Computed values

[GGA-PBE] Cs2Zn3ZrF12 [R-3m]: average volume per atom = 17.9 Å3/atom
[SevenNet-0 (machine-learned potential)] AuIn2 [Fm-3m]: average volume per atom = 25.0 Å3/atom [experiment: volume 22.91 Å³/atom (diffraction)]
[GFN1-xTB (tight binding)] Ti8C5 [R-3m], at 12 GPa: average volume per atom = 11.3 Å3/atom
[SevenNet-l3i5+D3(BJ) (machine-learned potential)] TaCuO3 [R-3c]: average volume per atom = 11.1 Å3/atom
[PET-OMat-S (machine-learned potential)] Fe [I4/mmm], -1.2% biaxial strain in the (110) plane (remark: doubtful): average volume per atom = 10.2 Å3/atom [experiment: unstrained Fe (Im-3m): volume 11.84 Å³/atom (diffraction)]
[r²SCAN] Ni3Co2Si10 [Immm], +3% [100] uniaxial strain: average volume per atom = 12.8 Å3/atom
[PBE+D3(BJ)] ordered W0.75Mo0.25SSe [Pmm2], +1% biaxial strain parallel to (010): average volume per atom = 18.9 Å3/atom
[GGA-PBE] ordered Sn0.25Ge0.75 [P63mc]: average volume per atom = 27.1 Å3/atom
[GGA-PBEsol] SnHfGeSiSe8 [P2]: average volume per atom = 23.0 Å3/atom
[PET-OMat-S (machine-learned potential)] NiPt2Fe [P4/mmm]: average volume per atom = 13.2 Å3/atom
[MACE-MPA-0 (machine-learned potential)] Al2ScGaO6 [Pmma], Pmma ordering, 33% unlike pairs: average volume per atom = 9.6 Å3/atom
[GGA-PBE] SnCO4 [I-4], -2.4% biaxial strain parallel to (001): average volume per atom = 13.0 Å3/atom
[AM05] AuAg3In3Ga [Amm2]: average volume per atom = 19.2 Å3/atom
[PBE+D3(BJ)] ordered Mg0.5Zn0.5Cl2 [C2/m]: average volume per atom = 21.8 Å3/atom
[SevenNet-l3i5 (machine-learned potential)] PtRu2 [P63/mmc]: average volume per atom = 14.5 Å3/atom
[GGA-PBEsol] Ga2InP3 [I-4m2]: average volume per atom = 21.8 Å3/atom